Within DFT-PBEsol, fcc Ti is found to have an average volume per atom of 16.7 Å3/atom. In experiments on Ti (P63/mmc), the volume is 17.66 Å³/atom (diffraction). Within DFT-PBE, CdZnW2O8 in P2, #3 (-0.8% uniaxial strain along [001]) is found to have an average volume per atom of 12.3 Å3/atom. Within DFT-PBEsol, TlBiI4 in Cmmm, #65 is found to have an average volume per atom of 46.0 Å3/atom. LaPd2P2 in I4/mmm (+1.2% biaxial strain in the (001) plane) was studied in PET-OMat-S (machine-learned potential), where its average volume per atom equals 18.0 Å3/atom.